{"compound": "pyrophanite (manganese titanate)", "space_group": "R-3", "system": "biaxially strained by -4.5% in the (0001) plane", "method": "rSCAN", "net moment [μB per atom]": 0.00}
{"compound": "Fe2AsCl", "system": "ultrathin sheet", "method": "DFT (PBE)", "net moment [μB per atom]": 1.20}
{"compound": "FeSb2 (iron diantimonide)", "space_group": "I4/mcm", "method": "DFT (LDA)", "remark": "not the ground state", "net moment [μB per atom]": 0.57}
{"compound": "NaCl-type thulium arsenide", "method": "DFT (r2SCAN)", "net moment [μB per atom]": 0.88}
{"compound": "MnFeCo2", "space_group": "P4mm", "system": "+0.5% uniaxial strain along [100]", "method": "DFT (PBEsol)", "remark": "doubtful", "net moment [μB per atom]": 0.66}
{"compound": "Fe3Co", "space_group": "R-3m", "method": "DFT (LDA)", "net moment [μB per atom]": 2.07, "observed": "Fe0.75Co0.25 (alloy, Im-3m): saturation moment per atom = 2.45 μB (magnetization)"}
{"compound": "stannite copper manganese tin sulfide", "system": "biaxially strained by -0.75% in the (001) plane", "method": "DFT (PBEsol)", "net moment [μB per atom]": 0.60, "observed": "unstrained Cu2MnSnS4 (I-42m): saturation moment per atom = 0.5875 μB (in a saturating field, 1.4 K, vibrating-sample magnetometry)"}
{"compound": "AuNi4In3", "space_group": "P-6m2", "method": "DFT (LDA)", "net moment [μB per atom]": 0.20}